DFT results

Formula, Symmetry, Method, Remark, Result, experimental value
Pd3B(010) surface, Pnma, r2SCAN, -, γ_surf 1.57 J m⁻², -
Mn2Co2NiSn, P-3m1, PBE, -, volumetric mass density 8.50 g/cc; cohesive energy of the solid 4.35 eV/atom; DOS at E_F 0.28 per eV per atom, -
MnVTi, Imma, r2SCAN, -, volume per atom 14.4 Å^3/atom, -
LaNi4F12, Im-3, r2SCAN, -, volumetric mass density 4.49 g/cc; energy relative to the most stable decomposition products 57 meV atom⁻¹; cohesive energy of the solid 4.60 eV/atom; DOS at E_F 1.20 per eV per atom, -
MnLu2Si4, Amm2, r2SCAN, -, net spin moment 0.00 μB per atom, -
Zn2PbO4, Imma, r2SCAN, -, theoretical minimum direct energy gap 0.55 eV, -
Ni2Rb2Cs5F11, I4mm, r2SCAN, -, volume per atom 20.1 Å^3/atom, -
hexagonal CoBaO3, -, PBE, -, volume per atom 13.4 Å^3/atom, CoBaO3 (P-6m2): volume 13.11 Å³/atom (diffraction)
NiAg2LiSbO5, C2/m, r2SCAN+U, -, volume per atom 12.7 Å^3/atom, -
ZnCsBrCl3, P1, r2SCAN, -, volume per atom 35.3 Å^3/atom, -
B9O13Cl, P21, r2SCAN+rVV10, -, net spin moment 0.00 μB per atom, -
GaSbO4, I41md, r2SCANh, -, volume per atom 10.6 Å^3/atom, -
AgNiF3, Cmcm, r2SCAN, -, net spin moment 0.00 μB per atom, -
GaScSr2O5, Ima2, HSE06, -, theoretical minimum direct energy gap 4.51 eV, -
Be5Ni4Ti3, C2/m, r2SCAN, -, volume per atom 10.8 Å^3/atom, -
OsKF6, R-3, r2SCAN+rVV10, -, heat of formation -2.43 eV/atom, -
AlAc3O6, Cmc21, HSE06, -, heat of formation -3.40 eV/atom, -
Ta2ZnSr3O9, P-3m1, HSE06, -, theoretical E_g 5.00 eV, -
Sn2KCs, C2/c, r2SCAN, -, volume per atom 45.5 Å^3/atom, -
SnMgNd2O6, P21/c, G0W0 from r2SCAN, 4f levels left out, lowest direct QP gap from one-shot GW starting from r2SCAN 6.56 eV; minimum direct gap minus fundamental gap from G0W0 on top of r2SCAN 0.08 eV, -
Pa2KCsSe6, Fm-3m, r2SCAN+rVV10, -, volume per atom 32.9 Å^3/atom, -
RbLiS, P4/nmm, r2SCAN, -, heat of formation -1.39 eV/atom, -
O1-CoO2, -, r2SCAN, -, volumetric mass density 4.92 g/cc; cohesive energy of the solid 4.47 eV/atom, -
PtCuLa4Ba2O10, Cmmm, r2SCAN, the magnetic order is undecided, maximum atomic magnetic moment μ_max 0.61 μB; net magnetization 0.04 T; ferromagnetic stabilization energy relative to the lowest competing magnetic order 0.0 meV per magnetic atom, -
Pd2ScSb, Fm-3m, r2SCAN+rVV10, -, volume per atom 17.5 Å^3/atom, -
RhOF, Pmmn, r2SCAN+D4, -, volume per atom 11.5 Å^3/atom, -
Ni3C14Te6, P-3, r2SCAN+rVV10, -, volume per atom 15.8 Å^3/atom, -
InRb3S3, C2/m, r2SCAN+rVV10, -, volumetric mass density 3.34 g/cc; energy relative to the most stable decomposition products -36 meV atom⁻¹; cohesive energy of the solid 3.33 eV/atom, -
Be7Ni2Hf3, R-3m, r2SCAN, -, volume per atom 11.8 Å^3/atom, -
K2FeSbSe4, P-1, r2SCAN+rVV10, -, volume per atom 29.6 Å^3/atom, -
CsICl2, Pbcn, r2SCAN+rVV10, -, volumetric mass density 3.63 g/cc; cohesive energy of the solid 2.58 eV/atom, CsICl2 (R-3m): density 3.86 g/cm³
TiEuNaO4, P4/nmm, "the Hubbard-I limit (on PBEsol, with multiplets scaled to measurement)", -, valence-band-to-4f charge-transfer energy 2.98 eV; rare-earth valence (Hubbard-I) 3, -